Simulation summary

r2SCAN+rVV10 run on tetragonal Si2OS3 (P-4n2) finished: density = 2.16 g/cm³, energy above competing phases = 42 meV/atom, cohesive energy = 4.91 eV/atom
DFT (r2SCAN) run on β1-trinickel silicide, spin-orbit: if heavy finished: resistivity at 300 K of a square wire 8 nm wide in r2SCAN, with any correction for spin-orbit coupling = 61.6 μΩ cm
a fit to the RPA's screening (on r2SCAN's bands) run on orthorhombic Rb2SnTe4 (Pnma) finished: inverse range of the screening = 1.08 Å⁻¹
hybrid DFT (HSE06) run on GaAl4As5 (I-4) finished: calculated band gap = 2.09 eV
DFT (r2SCAN) run on rhombohedral Ag7HgZrNb7O24 (R3), gap: HSE06, wavelength: 589, thickness: 500 finished: calculated Kane energy of the transition across the least direct gap = 0.00 eV
DFT (r2SCAN) run on monoclinic niobia (C2) finished: volume = 11.3 Å³ per atom [lab value: Nb2O5 (C2/c): volume 11.91 Å³/atom (diffraction)]
linear response in r2SCAN run on orthorhombic SrRh2B2 (Fddd), spin-orbit: if heavy finished: electron-phonon coupling λ = 0.20
r2SCAN+rVV10 run on BeIn2GeN4 (I-4), (110) surface finished: surface energy = 2.22 J/m²
Boltzmann equation in r2SCAN run on trigonal LiSi6C6 (P3m1), temperature: 300 finished: mean lattice thermal conductivity at 300 K by the Boltzmann equation in r2SCAN = 82.57 W/(m K), mean width of the phonons, as a share of their frequency, in r2SCAN at 300 K = 0.3 %, share of the lattice thermal conductivity that is tunnelling between modes at 300 K by the Boltzmann equation in r2SCAN = 0.41 %
evGW0 from r2SCAN run on rhombohedral ScInSe2 (R-3m) finished: least direct gap by evGW0 = 2.07 eV
hybrid DFT (HSE06) run on LiLuTaN3 (C2) finished: energy of formation = -1.35 eV per atom
DFT (r2SCAN) run on rhombohedral ScZr4Os5 (R-3m) finished: volume = 17.3 Å³ per atom
Meep, on r2SCAN run on tetragonal Rh5AgIn4 (P4/m) finished: contrast of the mask's dense lines = 99.3 %, mask's difference in best focus between two pitches = 6.7 nm
r2SCAN+rVV10 run on cubic ordered CdTe0.75Se0.25(100) slab (P-43m) finished: surface energy = 0.46 J/m²
r2SCAN+rVV10 run on orthorhombic MgZnTe3 (Pnma) finished: net moment = 0.00 μB per atom
AMSET without the carriers' screening of phonons (r2SCAN's bands fitted to HSE06's, with spin-orbit coupling) run on tetragonal Y2Bi4O8Te (P4/mmm), temperature: 900, bands: hse06, carriers: electrons, doping: 19 finished: mobility of electrons at 900 K by AMSET = 13 cm²/(V s), mobility of electrons at 900 K by AMSET along the second-best axis = 16 cm²/(V s), share of polar phonons in the pure crystal's scattering of electrons at 900 K = 98 %, rate at which polar phonons scatter electrons in the pure crystal at 900 K = 390.7 per ps, mobility with 10¹⁹ electrons per cm³ at 900 K by AMSET = 12 cm²/(V s), conductivity with 10¹⁹ electrons per cm³ at 900 K by AMSET = 21 S/cm